Calculations on monoclinic copper germanium sulfide (at the r2SCAN geometry) with HSE06 yield a calculated E_g (direct) of 1.20 eV. Experiment gives it a band gap of 1.59 eV (exciton photoluminescence). Calculations on Ag2In2GeSe6 (Cc) (on the r2SCAN+rVV10 structure) with G0W0 from HSE06 yield a calculated E_g (direct) of 1.73 eV. Experimentally, Ag2In2GeSe6 (Cc) has an optical gap of 1.55 eV (single crystal, 300 K, at fixed absorption level 300 cm-1, optical transmission). With B3LYP, we obtain for orthorhombic lithium thioindate a calculated E_g (direct) of 3.47 eV. In the lab, it shows a band gap of 3.72 eV (orthorhombic wurtzite-type (beta-NaFeO2 type), single crystal, 80 K, optical absorption edge). Calculations on NaSi3BO8 (P-1) with r2SCAN yield a calculated E_g (direct) of 6.11 eV. With B3LYP, we obtain for CaCuP2O7 (P21/c) a calculated E_g (direct) of 4.08 eV. Calculations on ZnTe (F-43m) with HSE06 yield a calculated E_g (direct) of 2.15 eV. In the lab, ZnTe (F-43m) shows a band gap of 2.39 eV (2 K). Calculations on B1 lithium chloride (at the r2SCAN geometry) with LAK yield a calculated E_g (direct) of 7.71 eV. Measurements on it find a band gap of 9.5 eV (approximate, exciton absorption not clearly separated, optical absorption). Calculations on monoclinic Na2In2SiS6 (#9) with HSE06 yield a calculated E_g (direct) of 3.49 eV. In experiments on it, the band gap is 3.27 eV (monoclinic). Calculations on chalcopyrite silver indium telluride with B3LYP yield a calculated E_g (direct) of 1.03 eV. Experimentally, it has a smallest direct gap of 1.12 eV (300 K, absorption). Calculations on tetragonal Ba2TbNbO6 (#87) with PBE+D3 (remark: 4f levels left out) yield a calculated E_g (direct) of 3.18 eV. Calculations on orthorhombic Dy4GaSbS9 (#41) (at the r2SCAN geometry) with r2SCANh (remark: 4f levels left out) yield a calculated E_g (direct) of 3.23 eV. When it is measured, the band gap is 2.58 eV (orthorhombic). With OFR2, we obtain for tetragonal zinc phosphide a calculated E_g (direct) of 0.43 eV. In the lab, it shows a band gap of 1.5 eV. With HSE06+D3, we obtain for orthorhombic yttrium fluoride (#62) a calculated E_g (direct) of 10.33 eV. With PBE+U, we obtain for monoclinic Ag2MoI4O14 (#15) a calculated E_g (direct) of 1.98 eV. With an optimally tuned hybrid, we obtain for orthorhombic Ba3Tb2P4S16 (#60) (at the r2SCAN geometry) (remark: 4f levels left out) a calculated E_g (direct) of 4.24 eV. Calculations on β-germanium disulfide (r2SCAN+rVV10 optimized structure) with DD-r2SCANH with spin-orbit coupling yield a calculated E_g (direct) of 4.19 eV. With HSE06, we obtain for orthorhombic Ba4Ru3O10 (#64) a calculated E_g (direct) of 1.64 eV. Calculations on rock-salt sodium bromide (r2SCAN+rVV10 optimized structure) with DD-r2SCANH with spin-orbit coupling yield a calculated E_g (direct) of 7.19 eV. As measured, it has a band gap of 7.4 eV. Calculations on monoclinic LuCd4O(BO3)3 (#8) (at the r2SCAN geometry) with PBE0 yield a calculated E_g (direct) of 4.60 eV. Calculations on monoclinic Tl2Hg3Te4 (#15) (r2SCAN+rVV10 optimized structure) with HISS yield a calculated E_g (direct) of 1.57 eV. As measured, Tl2Hg3Te4 (C2/c) has an optical gap of 0.9 eV (at an unstated temperature). Calculations on Tl4PbTe3 (I4/mcm) with optB86b-vdW yield a calculated E_g (direct) of 0.10 eV. Experimentally, Tl4PbTe3 (I4/mcm) has a band gap of 0.19 eV (tetragonal, single crystal, ellipsometry / UV-vis diffuse reflectance). With HSE06, we obtain for rhombohedral PrAlO3 (praseodymium aluminate) (#167) (remark: 4f levels left out) a calculated E_g (direct) of 5.61 eV. Calculations on orthorhombic Pd(IO3)2 (palladium iodate) (#61) with HSE06+D3 yield a calculated E_g (direct) of 3.05 eV. With HSE06, we obtain for Ba2YInSe5 (Cmc21) a calculated E_g (direct) of 2.12 eV. Measurements on Ba2YInSe5 (Cmc21) find a band gap of 2.31 eV (powder, diffuse reflectance). With r2SCAN0, we obtain for Mn3O4 (I41/amd) a calculated E_g (direct) of 3.98 eV. With HSE06 with spin-orbit coupling, we obtain for vacancy-ordered double perovskite cesium tellurium bromide (r2SCAN+rVV10 optimized structure) a calculated E_g (direct) of 2.69 eV. Calculations on wurtzite cadmium sulfide (#186) with rVV10 yield a calculated E_g (direct) of 0.84 eV. In the lab, it shows a band gap of 2.42 eV (bulk). With mBJ, we obtain for HgCl2 (Pnma) (on the r2SCAN+rVV10 structure) a calculated E_g (direct) of 4.20 eV. In experiments on it, the band gap is 4.4 eV. With HISS, we obtain for α-BaZn2As2 (at the r2SCAN geometry) a calculated E_g (direct) of 0.97 eV. Calculations on grossite calcium dialuminate with r2SCAN+D3 yield a calculated E_g (direct) of 4.83 eV. With PBE, we obtain for chalcopyrite-type zinc germanium phosphide a calculated E_g (direct) of 1.17 eV. In the lab, it shows a smallest direct gap of 2.34 eV (300 K, reflectance spectra). With LDA, we obtain for orthorhombic CsDyZnTe3 (#63) (remark: 4f levels left out) a calculated E_g (direct) of 1.14 eV. In experiments on it, the band gap is 2.12 eV (approximate value).